Relaxed structures from a DFT study of C on O's site in BaTiO3 (P4mm)

They can include metastable forms and reference structures, such as a clean host or a free molecule. Learned potentials proposed many of the starting structures, and made any amorphous part.

A periodic cell (12 Ba, 1 C, 35 O and 12 Ti atoms, charge +2, net moment 2 μB), relaxed in HSE06 with forces of up to 0.12 eV/Å left:
60
Lattice="-3.972 -7.944 -4.1134 3.972 -7.944 4.1134 -7.944 3.972 4.1134" pbc="T T T"
Ti -5.987 -6.022 -2.222
O -7.846 -5.947 -2.056
O -3.91 -9.953 -2.029
O -5.882 -7.906 -2.042
O -3.929 -5.838 -1.912
Ti -2.101 -5.674 -1.709
Ba -7.797 -4.055 -0.163
Ba -0.042 -11.905 -0.044
O -5.947 -9.905 0.032
Ba -4.016 -7.932 -0.013
O -1.931 -13.899 0.097
O -1.986 -9.865 0.084
O -9.906 -5.96 0.107
O -1.996 -5.892 0.104
Ba -4.091 -3.882 0.062
O -1.995 -2.004 0.097
O -5.936 -5.988 0.187
O -5.991 -1.945 0.161
O -9.889 -2.94 0.848
Ti -5.995 -9.959 1.794
C -9.883 -3.841 1.787
Ti -2.056 -9.94 1.893
Ti -9.989 -6.05 1.914
Ti -2.055 -2.022 1.917
Ti -6.062 -5.984 1.987
Ti -6.075 -1.973 1.972
O -5.897 -11.891 2.069
O -1.949 -11.83 2.056
O -7.835 -9.943 2.141
O -3.955 -9.904 2.111
O 0.028 -9.89 2.078
O -9.882 -7.949 2.095
O -1.967 -7.877 2.095
O -7.901 -5.988 2.124
Ti -2.086 -5.965 2.103
O -3.906 -5.941 2.133
O 0.084 -5.937 2.093
O -1.964 -3.955 2.109
O -5.968 -3.942 2.114
O -3.911 -1.955 2.093
O -5.914 0.069 2.098
O -5.919 -7.991 2.184
O -7.904 -1.872 2.2
Ba -3.981 0.01 4.027
Ba -3.972 -7.941 4.091
Ba -0.04 -7.947 4.084
Ba -0.003 -3.989 4.061
Ba -7.964 -3.933 4.087
Ba -4.016 -3.948 4.055
Ba -7.925 0.058 4.12
O -5.965 -5.936 4.219
O -1.977 -5.95 4.163
O -5.923 -1.963 4.248
Ti -2.061 -5.961 6.041
Ti -6.071 -5.865 6.02
Ti -6.021 -1.971 6.048
O -5.933 -7.888 6.166
O -3.903 -5.934 6.173
O -5.947 -3.973 6.18
Ba -4.091 -4.039 8.099

A periodic cell (12 Ba, 1 C, 35 O and 12 Ti atoms, charge +2), relaxed in HSE06 with forces of up to 0.12 eV/Å left:
60
Lattice="-3.972 -7.944 -4.1134 3.972 -7.944 4.1134 -7.944 3.972 4.1134" pbc="T T T"
Ti -5.988 -6.038 -2.23
O -3.841 -9.846 -2.058
O -7.847 -5.954 -2.069
O -5.886 -7.899 -2.038
O -3.928 -5.868 -1.92
Ti -2.121 -5.734 -1.69
Ba -7.804 -4.07 -0.199
O -5.933 -9.892 0.022
Ba -4.01 -7.929 0.034
Ba -0.026 -7.903 0.016
O -9.894 -5.962 0.047
O -1.927 -13.905 0.088
O -1.986 -9.875 0.117
Ba -4.077 -3.888 0.055
O -5.995 -1.958 0.149
O -1.989 -1.995 0.094
O -5.937 -5.978 0.185
O -2.002 -5.847 0.166
O -9.905 -3.051 0.915
Ti -5.987 -9.96 1.785
Ti -2.052 -9.956 1.91
Ti -9.963 -6.056 1.854
C -9.878 -3.803 1.936
Ti -2.071 -2.021 1.921
Ti -6.06 -5.971 1.987
Ti -6.09 -1.992 1.966
O -5.894 -11.872 2.059
O -1.946 -11.837 2.066
O -7.821 -9.942 2.136
O -3.967 -9.896 2.129
O 0.019 -9.891 2.088
O -9.866 -7.964 2.09
O -1.973 -7.862 2.104
Ti -2.088 -5.973 2.109
O -7.922 -5.929 2.105
O -3.916 -5.92 2.146
O 0.085 -5.935 2.093
O -5.962 -3.937 2.106
O -1.932 -3.905 2.128
O -3.905 -1.952 2.082
O -5.929 0.062 2.082
O -5.932 -7.964 2.175
O -7.914 -1.909 2.183
Ba 0.011 -3.982 4.049
Ba -3.981 -0.001 4.024
Ba -7.992 -7.928 4.061
Ba -3.986 -7.937 4.095
Ba -0.044 -7.95 4.077
Ba -4.022 -3.954 4.059
Ba -7.94 0.056 4.11
O -5.986 -5.933 4.208
O -1.969 -5.94 4.165
O -5.927 -1.962 4.229
Ti -2.058 -5.976 6.044
Ti -6.078 -5.91 6.016
Ti -6.025 -1.98 6.04
O -5.914 -7.877 6.157
O -3.898 -5.931 6.155
O -5.949 -3.976 6.171
Ba -4.112 -4.05 8.046

A periodic cell (12 Ba, 1 C, 35 O and 12 Ti atoms, charge +5, net moment 1 μB), relaxed in DD-RSH-CAM:
60
Lattice="-3.972 -7.944 -4.1134 3.972 -7.944 4.1134 -7.944 3.972 4.1134" pbc="T T T"
C -2.878 -8.896 -2.357
Ti -6.294 -5.885 -2.076
O -3.899 -9.595 -1.962
O -2.669 -7.685 -1.983
O -2.003 -3.98 -1.972
O -5.985 -7.863 -1.932
Ba -7.932 -7.911 -0.008
Ba 0.019 -7.91 0.032
O -2.015 -5.912 0.025
Ba -7.963 -3.877 -0.05
Ba -3.975 -3.841 -0.008
O -1.892 -10.017 0.136
O -5.963 -9.904 0.069
O -5.941 -5.94 0.103
O -5.958 -1.918 0.099
Ba -4.04 -7.901 0.221
O -1.967 -1.854 0.187
O -2 -13.874 0.276
O -10.133 -5.448 0.757
Ti -6.028 -9.873 1.863
Ti -5.862 -5.784 1.915
Ti -1.951 -5.759 1.878
Ti -5.926 -1.809 1.912
O -0.033 -5.939 2.011
O -1.932 -3.93 2.034
Ti -2.13 -1.761 1.95
O -3.913 -9.986 2.076
Ti -2.018 -9.863 2.053
O 0.065 -9.933 2.11
O -5.946 -8.054 2.109
O -1.974 -8.043 2.052
O -3.951 -5.911 2.061
O 1.944 -4.077 2.085
O -5.934 -3.963 2.061
O -7.913 -2.003 2.11
O -3.981 -1.897 2.073
Ti -9.668 -1.802 2.058
O -5.989 0.032 2.087
O -1.907 -12.013 2.199
O -7.794 -5.984 2.181
O -4.116 2.034 2.154
Ti -9.516 -6.34 2.457
Ba -3.99 -7.883 3.98
Ba -0.033 -7.855 3.976
Ba -3.997 -3.905 3.992
O -2.017 -5.901 4.103
Ba -0.043 -3.932 4.091
O -5.979 -1.931 4.144
Ba -7.927 0.175 4.115
Ba -7.818 -8.06 4.207
O -5.938 -5.949 4.242
O -6.007 -9.924 4.407
Ti -2.12 -5.84 5.859
Ti -6.002 -1.996 5.905
Ti -6.017 -5.885 6
O -6.006 -3.926 6.113
O -4.001 -1.965 6.122
O -3.96 -5.931 6.206
O -2.031 -3.998 6.172
Ba -4.15 -3.801 7.925

A periodic cell (12 Ba, 1 C, 35 O and 12 Ti atoms, charge +4), relaxed in DD-RSH-CAM with forces of up to 0.11 eV/Å left:
60
Lattice="-3.972 -7.944 -4.1134 3.972 -7.944 4.1134 -7.944 3.972 4.1134" pbc="T T T"
Ti -6.231 -5.951 -2.1
O -3.651 -9.377 -1.962
C -2.747 -8.468 -1.98
O -7.995 -5.925 -2.025
O -2.049 -3.953 -1.996
O -6.001 -7.904 -1.911
O -3.057 -7.252 -1.932
Ba -7.935 -3.908 -0.09
Ba -0.033 -7.945 -0.006
Ba -3.986 -3.865 -0.001
O -5.942 -9.932 0.126
O -9.843 -6.006 0.132
O -5.92 -5.919 0.117
O -1.985 -5.871 0.09
O -1.925 -9.968 0.152
O -5.956 -1.947 0.158
O -1.953 -1.904 0.222
O -1.941 -13.916 0.254
Ba -4.117 -7.913 0.346
Ti -6.045 -9.901 1.933
Ti -2.008 -9.932 1.924
Ti -9.626 -6.21 1.878
Ti -1.937 -5.88 1.898
Ti -5.894 -5.783 1.941
Ti -5.957 -1.852 1.927
O 1.938 -7.923 2.026
Ti -2.165 -1.876 1.982
Ti -9.699 -1.741 1.982
O -5.992 -11.932 2.127
O -3.904 -9.972 2.106
O 0.045 -9.903 2.108
O -5.976 -8.043 2.144
O -1.979 -7.899 2.064
O -7.867 -5.974 2.103
O -3.97 -5.887 2.101
O -0.012 -5.937 2.061
O -5.966 -3.974 2.099
O 1.939 -4.036 2.122
O -1.892 -3.874 2.103
O -7.947 -2.009 2.12
O -3.981 -1.963 2.096
O -5.985 -0.022 2.093
O -1.894 -11.981 2.161
Ba -3.943 -7.869 3.997
Ba -0.057 -7.881 4.004
Ba -3.962 -3.95 4.046
Ba -7.94 -7.972 4.088
Ba -0.017 -3.943 4.09
Ba -3.939 -0.023 4.062
Ba -7.949 0.106 4.099
O -5.977 -5.934 4.21
O -2.002 -5.914 4.25
O -5.985 -1.96 4.199
O -5.968 -9.913 4.344
Ti -6.035 -5.877 5.978
Ti -2.105 -5.878 6.029
Ti -6.004 -1.995 5.957
O -3.99 -5.957 6.202
O -3.995 -1.987 6.165
Ba -4.119 -3.919 7.968

A periodic cell (12 Ba, 1 C, 35 O and 12 Ti atoms, charge +3, net moment 1 μB), relaxed in DD-RSH-CAM with forces of up to 0.19 eV/Å left:
60
Lattice="-3.972 -7.944 -4.1134 3.972 -7.944 4.1134 -7.944 3.972 4.1134" pbc="T T T"
Ti -6.241 -5.941 -2.118
O -1.995 -11.941 -1.982
O -4.008 -9.945 -1.951
C -2.232 -7.84 -1.961
O -3.152 -7.085 -1.989
O -8.001 -5.913 -1.998
O -2.011 -3.891 -1.992
O -5.947 -7.917 -1.936
Ba -7.925 -3.934 -0.054
O -1.956 -5.9 0.02
Ba -3.98 -3.892 0.014
O -1.978 -9.932 0.09
O -5.963 -5.947 0.105
O -5.909 -1.95 0.13
O -1.966 -13.937 0.223
O -6 -9.945 0.204
Ba -4.149 -8.042 0.231
O -1.985 -1.934 0.172
O -9.967 -5.875 0.271
Ti -2.025 -5.861 1.845
Ti -2.014 -9.872 1.913
Ti -6.016 -5.949 1.928
Ti -5.847 -1.969 1.914
Ti -1.932 -1.875 1.947
Ti -6.088 -10.02 1.993
O -1.968 -7.981 2.039
Ti -9.924 -6.139 2.035
O -3.937 -5.945 2.037
Ti -9.602 -1.665 1.964
O -1.87 -12.029 2.14
O -3.879 -9.965 2.112
O -7.941 -9.924 2.145
O 0.046 -9.913 2.066
O -5.98 -7.858 2.126
O 1.962 -7.924 2.054
O 0.018 -5.958 2.072
O -7.975 -5.919 2.121
O -1.977 -4.013 2.067
O -5.963 -3.926 2.081
O -3.975 -1.961 2.111
O -7.855 -1.88 2.107
O -5.938 0.062 2.119
O -5.99 -11.877 2.15
Ba -3.921 -7.876 3.953
Ba -0.038 -7.92 4.022
Ba -3.978 -3.968 4.001
Ba -7.962 -7.944 4.07
Ba -0.071 -3.969 4.083
Ba -7.917 -3.948 4.081
Ba -3.993 -0.021 4.1
Ba -7.915 0.092 4.134
O -5.963 -5.918 4.205
O -2.008 -5.943 4.247
O -5.904 -9.853 4.312
O -5.954 -1.963 4.261
Ti -2.103 -5.999 6.013
Ti -6.034 -5.876 5.977
Ti -6.04 -2.008 6.024
O -3.975 -5.956 6.19
Ba -4.1 -4.017 8.021

A periodic cell (12 Ba, 1 C, 35 O and 12 Ti atoms, charge +1, net moment 1 μB), relaxed in DD-RSH-CAM with forces of up to 0.17 eV/Å left:
60
Lattice="-3.972 -7.944 -4.1134 3.972 -7.944 4.1134 -7.944 3.972 4.1134" pbc="T T T"
Ti -6.215 -5.974 -2.101
O -2.014 -11.952 -1.981
O -4.014 -9.953 -1.987
C -2.175 -7.75 -2.005
O -3.236 -6.879 -2.003
O -7.977 -5.916 -2.003
O -2.048 -3.92 -1.995
O -5.994 -7.918 -1.933
Ba -7.934 -3.956 -0.044
Ba -3.943 -3.954 -0.011
Ba -4.041 -8.028 0.136
O -9.967 -5.97 0.135
O -5.947 -5.947 0.089
O -5.896 -1.976 0.114
O -1.954 -13.929 0.232
O -1.981 -9.967 0.163
O -5.974 -9.931 0.196
O -1.925 -5.878 0.19
O -1.999 -1.961 0.187
Ti -9.645 -1.8 1.803
Ti -1.999 -9.913 1.948
Ti -9.971 -5.979 1.932
Ti -5.961 -5.956 1.916
Ti -1.981 -5.899 1.939
Ti -5.886 -1.992 1.9
Ti -6.04 -10.004 2.001
Ti -1.967 -1.946 1.968
O -1.869 -12.018 2.15
O -5.983 -11.883 2.142
O -3.897 -9.968 2.113
O -7.936 -9.919 2.134
O 0.026 -9.909 2.092
O -1.979 -7.954 2.099
O 1.972 -7.951 2.097
O -5.991 -7.846 2.091
O 0.011 -5.956 2.142
O -8.011 -5.885 2.079
O -3.995 -5.927 2.088
O -1.997 -3.963 2.143
O -5.956 -3.933 2.083
O -3.975 -1.98 2.126
O -7.818 -1.883 2.068
O -5.92 0.053 2.095
Ba -7.992 -7.909 4.035
Ba -3.931 -7.875 3.969
Ba -0.016 -7.946 4.041
Ba -7.968 -3.925 4.048
O -5.858 -9.8 4.123
Ba -4.001 -3.954 4.056
Ba -0.038 -3.952 4.079
Ba -7.95 0.045 4.097
Ba -4.004 -0.028 4.115
O -5.99 -5.926 4.215
O -2.004 -5.937 4.263
O -5.972 -1.967 4.28
Ti -6.045 -5.913 5.998
Ti -2.108 -6.005 6.05
Ti -6.012 -1.968 6.054
O -3.974 -5.972 6.192
Ba -4.049 -4 8.118

A periodic cell (12 Ba, 1 C, 35 O and 12 Ti atoms, net moment 2 μB), relaxed in DD-RSH-CAM with forces of up to 0.13 eV/Å left:
60
Lattice="-3.972 -7.944 -4.1134 3.972 -7.944 4.1134 -7.944 3.972 4.1134" pbc="T T T"
Ti -5.986 -5.964 -2.173
O -1.972 -12.002 -1.967
O -3.953 -9.983 -2.013
O -5.924 -7.944 -1.988
C -1.973 -7.943 -1.996
O -7.908 -5.961 -2.001
O -3.948 -5.906 -2.013
O -1.968 -3.883 -1.969
Ba -7.94 -3.975 -0.063
Ba -3.999 -7.945 -0.011
Ba -3.998 -3.953 -0.026
O -1.987 -9.964 0.15
O -9.926 -6.013 0.132
O -5.951 -5.957 0.147
O -1.986 -5.92 0.147
O -5.955 -1.98 0.148
O -1.981 -13.918 0.157
O -5.948 -9.935 0.155
O -1.981 -1.971 0.154
Ti -5.989 -9.943 1.945
Ti -2.019 -9.937 1.931
Ti -9.961 -6.086 1.921
Ti -5.993 -5.967 1.935
Ti -2.009 -5.956 1.927
Ti -5.999 -1.991 1.936
Ti -2.004 -1.993 1.936
Ti -9.971 -1.857 1.92
O -5.935 -11.909 2.133
O -1.978 -11.909 2.119
O -7.918 -9.948 2.106
O -3.948 -9.929 2.111
O 0.017 -9.911 2.103
O -5.94 -7.941 2.105
O -1.985 -7.937 2.097
O 1.995 -7.942 2.123
O -7.922 -6.005 2.1
O -3.959 -5.952 2.107
O 0.01 -5.974 2.102
O -5.968 -3.963 2.108
O -1.981 -3.971 2.117
O -3.947 -1.985 2.109
O -7.916 -1.934 2.099
O -5.938 0.012 2.109
Ba -3.963 -7.922 4.041
Ba -3.961 -0.022 4.047
Ba -7.961 -7.94 4.057
Ba -0.02 -7.944 4.073
Ba -7.939 -3.971 4.09
Ba -3.974 -3.972 4.057
Ba -0.026 -3.992 4.085
Ba -7.958 -0.003 4.06
O -5.956 -9.873 4.243
O -1.979 -5.954 4.269
O -5.958 -5.941 4.254
O -5.956 -1.998 4.256
Ti -5.996 -5.935 6.045
Ti -5.983 -2.011 6.047
Ti -2.025 -5.972 6.06
O -3.939 -5.941 6.219
Ba -3.985 -3.974 8.169

A periodic cell (12 Ba, 1 C, 35 O and 12 Ti atoms, charge -1, net moment 1 μB), relaxed in DD-RSH-CAM with forces of up to 0.15 eV/Å left:
60
Lattice="-3.972 -7.944 -4.1134 3.972 -7.944 4.1134 -7.944 3.972 4.1134" pbc="T T T"
Ti -5.966 -5.967 -2.166
O -3.96 -9.954 -2.016
O -5.939 -7.944 -1.973
C -1.983 -7.945 -2.034
O -7.919 -5.969 -2.003
O -3.959 -5.939 -2.017
O -1.978 -3.86 -1.979
Ba -7.957 -3.975 -0.075
Ba -3.973 -7.946 -0.008
Ba -0.015 -7.942 -0.015
Ba -3.972 -3.964 -0.04
O -5.944 -5.95 0.146
O -5.95 -1.992 0.147
O -1.981 -13.92 0.163
O -1.985 -9.99 0.177
O -5.942 -9.927 0.161
O -1.99 -5.89 0.188
O -1.987 -1.972 0.173
Ti -2 -9.946 1.947
Ti -9.954 -5.966 1.899
Ti -5.984 -5.958 1.936
Ti -9.949 -1.983 1.899
Ti -5.982 -1.994 1.937
Ti -5.978 -9.929 1.969
Ti -2.005 -5.949 1.958
Ti -1.998 -1.986 1.957
O -5.937 -11.913 2.121
O -1.97 -11.928 2.13
O -7.918 -9.946 2.092
O -3.95 -9.93 2.115
O -0.001 -9.911 2.116
O -5.951 -7.922 2.097
O -1.991 -7.938 2.109
O 1.987 -7.941 2.123
O -7.927 -5.976 2.083
O -0.001 -5.972 2.117
O -3.962 -5.944 2.125
O 1.996 -4.08 2.136
O -5.961 -3.965 2.112
O -1.98 -3.955 2.149
O -7.93 -1.965 2.086
O -3.959 -1.986 2.119
O -5.951 -0.013 2.094
Ba -7.956 -7.947 4.057
Ba -3.976 -7.932 4.064
Ba -0.008 -7.942 4.076
Ba -3.973 -3.969 4.081
Ba -0.006 -3.981 4.082
Ba -7.959 0.003 4.06
Ba -3.976 -0.013 4.069
O -5.956 -9.837 4.165
O -5.968 -5.941 4.24
O -5.967 -1.997 4.241
O -5.957 1.895 4.164
O -1.975 -5.957 4.277
Ti -5.981 -5.958 6.039
Ti -5.984 -1.987 6.042
Ti -2.006 -5.974 6.084
O -3.95 -5.942 6.207
Ba -3.977 -3.973 8.151

A periodic cell (12 Ba, 1 C, 35 O and 12 Ti atoms, charge -2), relaxed in DD-RSH-CAM with forces of up to 0.20 eV/Å left:
60
Lattice="-3.972 -7.944 -4.1134 3.972 -7.944 4.1134 -7.944 3.972 4.1134" pbc="T T T"
Ti -5.943 -5.96 -2.166
O -5.954 -7.941 -1.98
C -1.979 -7.944 -2.029
O -7.925 -5.955 -1.999
O -4.018 -5.897 -2.009
Ba -7.961 -3.973 -0.059
Ba -3.99 -7.948 -0.04
Ba -3.969 -3.96 -0.049
O -1.988 -9.972 0.148
O -5.947 -5.954 0.144
O -5.943 -1.984 0.141
O -1.992 -13.919 0.157
O -5.951 -9.931 0.169
O -1.993 -5.91 0.158
O -1.999 -1.971 0.166
Ti -1.998 -9.939 1.931
Ti -5.993 -5.965 1.944
Ti -2.009 -5.958 1.944
Ti -9.95 -5.853 1.932
Ti -9.943 -2.095 1.933
Ti -5.982 -1.985 1.943
Ti -5.972 -9.931 1.991
Ti -1.983 -1.991 1.959
O -5.933 -11.911 2.113
O -1.989 -11.903 2.113
O 1.997 -11.773 2.141
O -7.919 -9.953 2.098
O -3.946 -9.93 2.106
O -0.014 -9.905 2.101
O -5.936 -7.941 2.105
O -2 -7.94 2.103
O 1.99 -7.94 2.133
O -7.882 -6.02 2.096
O -3.954 -5.959 2.116
O -0.017 -5.979 2.107
O 1.994 -4.108 2.142
O -5.954 -3.97 2.101
O -2.006 -3.979 2.134
O -0.052 -2.05 2.109
O -3.962 -1.987 2.125
O -7.879 -1.925 2.099
O -5.931 0.004 2.098
Ba -7.941 -7.958 4.068
Ba -3.982 -7.941 4.078
Ba -0.012 -7.941 4.072
Ba -7.938 -3.97 4.08
Ba -3.972 -3.973 4.075
Ba -0.013 -3.985 4.064
Ba -7.946 0.013 4.07
Ba -3.987 -0.005 4.075
O -5.953 -9.868 4.166
O -5.955 -5.94 4.23
O -5.958 -1.999 4.233
O -5.959 1.924 4.168
O -1.974 -5.958 4.28
Ti -5.978 -5.97 6.039
Ti -5.981 -1.974 6.042
Ti -1.989 -5.965 6.103
O -3.947 -5.935 6.211
Ba -3.968 -3.974 8.17

A periodic cell (12 Ba, 1 C, 35 O and 12 Ti atoms, charge +2, net moment 2 μB), relaxed in DD-RSH-CAM with forces of up to 0.15 eV/Å left:
60
Lattice="-3.972 -7.944 -4.1134 3.972 -7.944 4.1134 -7.944 3.972 4.1134" pbc="T T T"
Ti -5.987 -6.022 -2.227
O -7.838 -5.946 -2.062
O -3.899 -9.958 -2.032
O -5.88 -7.897 -2.046
O -3.932 -5.82 -1.903
Ti -2.108 -5.666 -1.703
Ba -7.805 -4.053 -0.169
O -5.943 -9.904 0.025
Ba -4.022 -7.92 -0.019
O -1.919 -13.901 0.098
O -1.988 -9.871 0.082
O -9.901 -5.966 0.115
O -1.998 -5.877 0.108
Ba -4.111 -3.871 0.07
O -1.992 -1.997 0.117
O -5.946 -5.98 0.205
O -6.006 -1.946 0.173
O -9.889 -2.941 0.882
Ti -5.993 -9.954 1.78
C -9.882 -3.85 1.807
Ti -2.056 -9.944 1.877
Ti -9.985 -6.073 1.912
Ti -2.053 -2.027 1.93
Ti -6.068 -5.982 1.995
Ti -6.081 -1.969 1.975
O -5.891 -11.887 2.055
O -1.951 -11.819 2.054
O -7.821 -9.947 2.131
O -3.954 -9.903 2.09
O 0.031 -9.886 2.075
O -9.878 -7.961 2.096
O -1.975 -7.874 2.084
O 1.996 -7.95 2.072
O -7.896 -5.995 2.126
Ti -2.093 -5.963 2.096
O -3.902 -5.94 2.134
O 0.09 -5.946 2.093
O -1.97 -3.955 2.108
O -5.979 -3.942 2.116
O -3.9 -1.956 2.094
O -5.918 0.076 2.09
O -5.916 -7.995 2.174
O -7.896 -1.863 2.212
Ba -3.981 0.013 4.025
Ba -0.047 -7.954 4.085
Ba -7.987 -7.929 4.062
Ba -3.982 -7.949 4.08
Ba -4.026 -3.951 4.054
Ba 0.003 -3.995 4.051
Ba -7.959 -3.934 4.089
Ba -7.917 0.064 4.127
O -1.978 -5.954 4.16
O -5.97 -5.943 4.235
O -5.915 -1.963 4.244
Ti -2.061 -5.963 6.023
Ti -6.071 -5.865 6.03
Ti -6.023 -1.98 6.038
O -5.94 -7.882 6.181
O -3.89 -5.94 6.166
Ba -4.083 -4.046 8.09

A periodic cell (12 Ba, 1 C, 35 O and 12 Ti atoms, charge +2), relaxed in DD-RSH-CAM with forces of up to 0.14 eV/Å left:
60
Lattice="-3.972 -7.944 -4.1134 3.972 -7.944 4.1134 -7.944 3.972 4.1134" pbc="T T T"
Ti -5.982 -6.042 -2.239
O -3.827 -9.854 -2.066
O -7.836 -5.954 -2.076
O -5.88 -7.893 -2.042
O -3.931 -5.856 -1.907
Ti -2.124 -5.722 -1.678
Ba -7.806 -4.073 -0.208
O -5.929 -9.891 0.012
Ba -4.013 -7.929 0.031
Ba -0.031 -7.901 0.029
O -9.89 -5.975 0.045
O -1.917 -13.907 0.089
O -1.983 -9.881 0.127
Ba -4.093 -3.877 0.063
O -1.984 -1.992 0.104
O -5.944 -5.978 0.202
O -2.009 -5.835 0.172
O -6.006 -1.956 0.17
O -9.903 -3.039 0.948
Ti -5.987 -9.963 1.767
Ti -9.956 -6.059 1.844
Ti -2.05 -9.96 1.909
Ti -2.071 -2.023 1.924
O -5.89 -11.875 2.047
Ti -6.065 -5.968 1.99
C -9.877 -3.791 1.957
Ti -6.094 -1.99 1.975
O -1.95 -11.833 2.06
O -7.817 -9.944 2.123
O -3.967 -9.901 2.113
O 0.022 -9.888 2.084
O -9.866 -7.963 2.078
O -1.982 -7.858 2.106
Ti -2.096 -5.973 2.1
O -7.922 -5.937 2.107
O 0.089 -5.935 2.095
O -5.974 -3.94 2.119
O -1.935 -3.906 2.126
O -3.898 -1.955 2.083
O -5.929 0.063 2.075
O -5.935 -7.972 2.161
O -3.917 -5.924 2.151
O -7.909 -1.904 2.197
Ba 0.013 -3.982 4.042
Ba -3.98 -0.005 4.007
Ba -0.04 -7.958 4.08
Ba -7.993 -7.932 4.053
Ba -3.995 -7.945 4.095
Ba -4.019 -3.953 4.058
Ba -7.943 0.053 4.104
O -5.99 -5.938 4.219
O -1.97 -5.946 4.159
O -5.927 -1.966 4.235
Ti -2.054 -5.981 6.03
Ti -6.079 -5.902 6.019
Ti -6.029 -1.974 6.035
O -3.888 -5.933 6.148
O -5.925 -7.865 6.168
O -5.947 -3.969 6.169
Ba -4.101 -4.059 8.04

A periodic cell (12 Ba, 36 O and 12 Ti atoms), relaxed in DD-RSH-CAM with forces of up to 0.12 eV/Å left:
60
Lattice="-3.972 -7.944 -4.1134 3.972 -7.944 4.1134 -7.944 3.972 4.1134" pbc="T T T"
Ti -5.91 -5.891 -2.19
O -2.008 -11.912 -2.019
O -2.006 -7.934 -2.02
O -4.012 -5.962 -2.018
O -2.005 -3.962 -2.016
Ba -3.952 -7.93 -0.064
Ba -7.931 -3.965 -0.056
Ba -3.955 -3.957 -0.058
O -1.994 -13.895 0.131
O -5.965 -9.934 0.131
O -1.995 -9.927 0.132
O -9.938 -5.956 0.13
O -5.966 -5.962 0.126
O -1.994 -5.956 0.128
O -5.967 -1.987 0.126
O -1.994 -1.983 0.125
Ti -5.895 -9.908 1.921
Ti -1.924 -9.865 1.925
Ti -9.882 -5.962 1.922
Ti -5.902 -5.941 1.917
Ti -1.928 -5.896 1.921
Ti -9.886 -1.989 1.923
Ti -5.914 -1.966 1.916
Ti -1.941 -1.923 1.92
O -2.008 -11.956 2.098
O -5.978 -11.931 2.096
O -4.022 -9.94 2.096
O -0.046 -9.933 2.097
O -5.98 -7.957 2.098
O -2.008 -7.984 2.1
O 1.966 -7.941 2.097
O -7.996 -5.959 2.091
O -4.025 -5.971 2.093
O -0.051 -5.966 2.094
O -5.98 -3.987 2.093
O -2.008 -4.015 2.095
O -7.984 -1.985 2.09
O -4.015 -1.998 2.091
O -0.047 -1.992 2.093
O -5.976 -0.014 2.097
O -2.004 -0.042 2.097
O -4.013 1.977 2.097
Ba -7.924 -3.959 4.046
Ba -3.958 -3.963 4.05
Ba 0.016 -3.955 4.05
Ba -7.929 0.012 4.049
Ba -7.925 -7.93 4.053
Ba -3.96 -7.937 4.06
Ba 0.022 -7.924 4.059
Ba -3.954 0.004 4.052
O -5.967 -9.925 4.246
O -5.964 -5.954 4.247
O -1.994 -5.959 4.243
O -5.964 -1.983 4.245
Ti -5.899 -5.958 6.038
Ti -1.933 -5.935 6.032
Ti -5.899 -1.988 6.036
O -4.01 -5.959 6.204
O -4.023 -1.987 6.207
Ba -3.959 -3.959 8.166

A periodic cell (12 Ba, 1 C, 35 O and 12 Ti atoms, charge +6), relaxed in HSE06 with forces of up to 0.10 eV/Å left:
60
Lattice="-3.972 -7.944 -4.1134 3.972 -7.944 4.1134 -7.944 3.972 4.1134" pbc="T T T"
Ti -6.041 -5.925 -2.239
O -1.93 -11.897 -1.987
Ti -2.164 -10.127 -2.01
O -3.974 -9.908 -1.978
O -4 -5.993 -1.957
Ti -2.203 -5.748 -1.976
O -1.963 -3.973 -1.966
Ba -8.058 -3.979 -0.408
Ba -0.011 -11.939 0.035
O -1.953 -9.861 0.006
Ba -4.015 -7.957 0.009
O -1.965 -6.036 0.027
Ba -4.059 -3.916 -0.029
Ba -0.011 -3.924 0.019
O -1.996 -13.91 0.103
O -1.997 -1.972 0.132
O -6.039 -5.974 0.207
O -6.04 -1.996 0.19
O -9.87 -5.811 0.375
Ba -0.062 -7.923 0.506
Ti -5.979 -9.963 1.801
Ti -1.968 -9.893 1.924
Ti -2.014 -1.86 1.91
O -2.047 -11.984 2.038
O -4.114 -9.933 2.005
Ti -5.802 -6.143 1.96
Ti -1.955 -5.822 1.954
Ti -5.814 -1.795 1.951
O -0.111 -9.991 2.128
O -2.071 -8.061 2.121
O -6.093 -7.951 2.118
O 1.988 -7.945 2.132
O -4.02 -6.005 2.076
O -0.098 -5.912 2.137
C -7.283 -3.97 2.144
O -6 -3.982 2.14
O -2.058 -4.019 2.054
O -4.016 -1.949 2.078
O -6.098 -0.01 2.112
O -2.015 -0.027 2.089
O -7.88 -5.098 2.168
O -7.854 -2.83 2.164
Ba -4.009 -8.023 4.037
Ba -0.005 -7.917 4.043
O -2.071 -5.986 4.147
Ba -3.993 -3.962 4.06
Ba -0.039 -3.996 4.058
Ba -4.011 0.067 4.052
O -2.063 -1.973 4.159
O -5.997 -5.962 4.261
O -5.988 -1.978 4.251
O -5.903 -10.093 4.533
Ti -2.037 -5.924 5.908
O -0.092 -6.023 6.119
Ti -5.867 -5.921 6.055
O -2.082 -4.003 6.093
Ti -5.85 -2.024 6.053
O -4.01 -5.969 6.21
O -4.018 -1.994 6.218
Ba -3.963 -3.957 8.173
